Benchmark for pyrite-type PtBi2 (Pa-3)

Volume: calculated: WC 25.95 Å³/atom; SevenNet-0 (machine-learned potential) 26.61 Å³/atom; HISS 25.11 Å³/atom; HSE06 25.42 Å³/atom; LDA 24.59 Å³/atom; PBE 26.57 Å³/atom; PET-OMat-S (machine-learned potential) 26.64 Å³/atom; r2SCAN 25.85 Å³/atom; BLYP 28.71 Å³/atom; PET-OMAD-S (machine-learned potential) 25.27 Å³/atom; PET-MAD-S 1.6 (machine-learned potential) 25.82 Å³/atom; PBEsol 25.32 Å³/atom; N12 25.64 Å³/atom; SevenNet-l3i5 (machine-learned potential) 26.52 Å³/atom | measured: 25.08 Å³/atom (diffraction); 25.09 Å³/atom (diffraction)
Density: calculated: PBE 12.77 g/cm³; PBEsol 13.4 g/cm³; r2SCAN+rVV10 13.34 g/cm³; r2SCAN 13.13 g/cm³ | measured: 13.526 g/cm³ (pyrite, 298 K)
Debye temperature: calculated: PET-OMAD-S (machine-learned potential) 163 K; r2SCAN+rVV10 184 K; PBEsol 171.8 K | measured: 199 K (cubic beta phase, single crystal, calorimetric, relaxation calorimetry)
Superconducting temperature: calculated: PBEsol + spin-orbit coupling 0 K; r2SCAN 0 K; isotropic Eliashberg theory in PBEsol 0 K; anisotropic Eliashberg theory in PBEsol 0 K | measured: 0.15 K (β)
Lattice constant a: calculated: r2SCAN 6.77 Å; PBE 6.832 Å; PBEsol 6.723 Å | measured: 6.702 Å (pyrite); 6.702 Å (pyrite-type cubic (beta), diffraction); 6.696 Å (cubic beta phase, single crystal, X-ray diffraction)
Resistivity at 300 K: calculated: r2SCAN 23 μΩ cm; PBEsol + spin-orbit coupling 37 μΩ cm | measured: 40 μΩ cm (single crystal, 300 K, dc transport in the)